r2SCAN gives Sc3NiSi6 [Amm2] a calculated band gap E_g of 0.00 eV.
r²SCANh gives LaScS3 (lanthanum scandium sulfide) [Pnma, No. 62] a calculated band gap E_g of 2.73 eV.
HSE06 predicts that BeF2 (beryllium fluoride) [I2_13, No. 199] has a calculated band gap E_g of 10.59 eV.
r2SCAN predicts that ScRu5Si4 (scandium ruthenium silicide) [C2/m, No. 12] has a calculated band gap E_g of 0.00 eV.
r2SCAN predicts that NaRhIrSb2 (sodium rhodium iridium antimonide) [P4/nmm, No. 129] has a calculated band gap E_g of 0.00 eV.
HSE06 predicts that Li4MgF6 [C2] has a calculated band gap E_g of 10.60 eV.
HSE06 predicts that BaZn5P4 (barium zinc phosphide) [R3m, No. 160] has a calculated band gap E_g of 0.26 eV.
HSE06 predicts that HfZrCl6 (hafnium zirconium chloride) [P31m, No. 157] has a calculated band gap E_g of 1.02 eV.
HSE06 gives LaCuO2 (lanthanum copper oxide) [P4/nmm, No. 129] a calculated band gap E_g of 2.04 eV.
r²SCAN0 predicts that matlockite-type BaClF [P4/nmm] has a calculated band gap E_g of 7.88 eV.
As measured, BiPO4 (P21/c) has a band gap of 4.49 eV (powder, diffuse reflectance). HSE06 predicts that BiPO4 [I4_1/amd, No. 141] has a calculated band gap E_g of 5.93 eV.
HSE06 predicts that ThTaN3 [Pnma] has a calculated band gap E_g of 1.53 eV.
an optimally tuned hybrid with spin-orbit coupling predicts that SrCaSi2N4 [P2_1, No. 4] has a calculated band gap E_g of 5.42 eV.
r2SCAN predicts that Na2BaVO4F [I4/mcm, No. 140] has a calculated band gap E_g of 4.11 eV.
HSE06 predicts that PrAgS2 (praseodymium silver sulfide) [P-42_1m, No. 113] (remark: 4f levels left out) has a calculated band gap E_g of 2.15 eV.
HSE06 gives S2Br2 [Aea2, No. 41] a calculated band gap E_g of 3.28 eV.
HSE06 predicts that YMoSbO6 [P-42_1m, No. 113] has a calculated band gap E_g of 3.69 eV.
HSE06 predicts that Li5BiO5 (lithium bismuth oxide) [C2/m, No. 12] has a calculated band gap E_g of 3.04 eV.
GW (G₀W₀@r²SCAN) predicts that RbSc(SO4)2 [P-3, No. 147] (start: r²SCAN) has a calculated band gap E_g of 8.71 eV.
r2SCAN gives CsNaCrN2 (cesium sodium chromium nitride) [C2/m, No. 12] a calculated band gap E_g of 0.80 eV.
r2SCAN predicts that Cr5GaGe2 [I4/mcm] (no spin) has a calculated band gap E_g of 0.00 eV.
r²SCANh predicts that Ba4ZrTi3O12 (barium zirconium titanium oxide) [R3m, No. 160] has a calculated band gap E_g of 3.93 eV.
DD-r²SCANH with spin-orbit coupling predicts that ThZr2O6 (thorium zirconium oxide) [C2/c, No. 15] has a calculated band gap E_g of 6.59 eV.
GW (G₀W₀@r²SCAN) predicts that PbBi2O4Br2 [Ccce, No. 68] (start: r²SCAN) has a calculated band gap E_g of 1.94 eV.
HSE06 predicts that Li6AsF3 [P-3, No. 147] has a calculated band gap E_g of 1.62 eV.
When BaAl2S4 (cubic, Pa-3) is measured, the band gap is 4.1 eV. HSE06 gives BaAl2S4 (barium aluminum sulfide) [Ama2, No. 40] a calculated band gap E_g of 4.72 eV.
HSE06 predicts that Zn2In2Te5 (zinc indium telluride) [C2, No. 5] has a calculated band gap E_g of 1.70 eV.
r2SCAN gives Dion–Jacobson layered perovskite CsLaNb2O7 a calculated band gap E_g of 2.06 eV.
HSE06 gives KAgZnF4 (potassium silver zinc fluoride) [I4mm, No. 107] a calculated band gap E_g of 4.31 eV.
HSE06 gives CsLiCd2Te3 (cesium lithium cadmium telluride) [P222_1, No. 17] a calculated band gap E_g of 2.11 eV.
HSEsol predicts that KAu3S2 (potassium gold sulfide) [R-3m, No. 166] has a calculated band gap E_g of 2.18 eV.
r²SCAN+rVV10 predicts that NiNbSe2 [Pmna] has a calculated band gap E_g of 0.00 eV.